* Ge9Si5 (Cm), neutral Si-on-Ge antisite (site 7 of 9), 42-atom cell, Ge-rich: PET-OMat-S (machine-learned potential) defect formation energy -0.07 eV
* rhombohedral InAl3N2P2 (R3m): DFT (LDA) volume 15.7 Å3/atom
* monoclinic TaAsP(100) (C2/m), 12.1 Å thick layer: HSEsol workfunction 4.86 eV
* Ga3As2P (I-4m2), neutral As-on-P antisite, 30-atom cell: DFT-r2SCAN avg. 1NN radial relaxation around the defect (+ outward, − inward) 0.064 Å, largest displacement of a host atom 0.064 Å
* monoclinic diarsenic triselenide (C2/m): GLLB-SC harmonic mean of the directional hole effective masses 0.283 m_e
* rhombohedral GeBiSbTe4 (R3m): rev-vdW-DF2 volume 31.9 Å3/atom
* orthorhombic CoVZr2H6 (Amm2): DFT-PBE a-axis lattice constant 4.430 Å, unit-cell edge length b 3.578 Å, c-axis lattice parameter 10.58 Å, theoretical density 5.907 g/cc, avg. NN distance rNN 1.788 Å, shortest nearest-neighbor distance 1.588 Å
* C15 LaRu2 (Fd-3m), Pt substituting for Ru, 1 in 16: SevenNet-l3i5 (machine-learned potential) energy of substitution -1.57 eV
* trigonal MoTiWS6 (P3m1), neutral W vacancy, supercell of 36 atoms: rev-vdW-DF2 density of states within about 0.4 eV of the Fermi energy 0.404 states/eV per atom
* niggliite (SnPt), substitutional Ag impurity at the Pt site, dopant: Ag, 25%: DFT-PBE density of states within about 0.4 eV of the Fermi energy 0.444 states/eV per atom
* GdFeO3-type barium zirconium trisulfide, substitutional Bi impurity at the Zr site, dopant: Bi, 25%: DFT-r2SCAN a-axis lattice constant 7.228 Å, unit-cell edge length b 10.16 Å, c-axis lattice parameter 7.050 Å, average distance from the dopant site to its 6 nearest neighbors 2.696 Å, relative change in volume per atom 2.918 %
* r-boron nitride (R3m), 2D sheet, number of layers: 2: LDA (VWN) theoretical Eg (direct) 4.364 eV; vs expt.: BN (hexagonal (layered), P63/mmc): smallest direct gap 6.42 eV (film, 300 K, photocurrent excitation spectroscopy)
* rhombohedral GaAl3O6 (R3): DFT-PBE (remark: doubtful: it includes the strain energy of another functional's geometry) enthalpy of formation -2.65 eV per atom
* orthorhombic Mo2Ta (Fmmm): MACE-MPA-0 (machine-learned potential) enthalpy of formation -0.10 eV per atom
* ThCr2Si2-type BaRh2As2 (I4/mmm), neutral N interstitial, 25-atom cell, from the pure elements: PET-MAD-S 1.6 (machine-learned potential) defect formation energy 1.80 eV
* SnSiGe2 (R3m), (11-20) surface, 8.3 Å film, hydrogen-capped: rev-vdW-DF2 ionisation energy 4.73 eV
* AlBNP (R3m), neutral P interstitial, 28-atom cell, from the pure elements: PET-OMat-S+D3(BJ) (machine-learned potential) defect formation energy 5.06 eV
* Pb3ZrHfSnO9 (Pm): DFT-r2SCAN theoretical density 8.972 g/cc, avg. NN distance rNN 2.104 Å, a-axis lattice constant 5.926 Å, unit-cell edge length b 4.120 Å, c-axis lattice parameter 9.233 Å, angle β between the conventional lattice vectors a and c 108.7 degrees
* monoclinic MoWS4 (Cm), 2D sheet, 1-layer: HSE06@PBE ionisation energy 6.01 eV
* monoclinic BiSb3Se2Te4 (Cm), 2D sheet, 1-layer: RPBE+D3 (remark: doubtful: it includes the strain energy of another functional's geometry) enthalpy of formation -0.17 eV per atom
* rhombohedral cobalt monoaluminide (R-3m): DFT (LDA) volume 10.9 Å3/atom
* cubic Sc3ThAs4 (Pm-3m), neutral Sc vacancy, supercell of 32 atoms: DFT-r2SCAN avg. 1NN radial relaxation around the defect (+ outward, − inward) 0.104 Å, largest displacement of a host atom 0.123 Å
* orthorhombic GaIn2P2As(010) (Imm2), 12.3 Å thick layer: DFT (LDA) CBM depth below vacuum 4.41 eV
* hexagonal SnMo3(0001) (P6_3/mmc), 9.3 Å thick layer: DFT-PBE workfunction 4.53 eV
* B1 indium mononitride(001), 11.6 Å thick layer: DFT-PBE (remark: doubtful) density of states within about 0.2 eV of the Fermi energy 0.068 states/eV per atom
* zincblende cadmium monosulfide: PET-OMAD-S+D3(BJ) (machine-learned potential) bulk modulus K 65 GPa; vs expt.: CdS (wurtzite, P63mc): bulk modulus 62.7 GPa
* tetradymite-type Sb2SeTe2 (R-3m): DFT (LDA) volume 29.5 Å3/atom; vs expt.: volume 30.32 Å³/atom (302 K, diffraction)
* monoclinic MoWSi4(110) (C2/m), 8.9 Å thick layer: DFT-PBEsol density of states within about 0.2 eV of the Fermi energy 0.467 states/eV per atom
* cubic zinc monosulfide(110), 13.3 Å thick layer: DFT-PBE ionisation energy 6.01 eV; vs expt.: ionisation energy 7.5 eV ((110) face, photoemission)
* GeSi5 (P-1), Sn substituting for Ge, 1 in 4: SCAN (remark: doubtful: it includes the strain energy of another functional's geometry) energy of substitution 0.67 eV
* rhombohedral BiSbSeTe2 (R3m): PBEsol+D3(BJ) C44 55.69 GPa, Poisson's ratio (Hill) 0.255
* TiHfCN (P4/mmm), (110) surface, 6.8 Å film: PET-OMat-S (machine-learned potential) specific surface energy 1.28 J/m²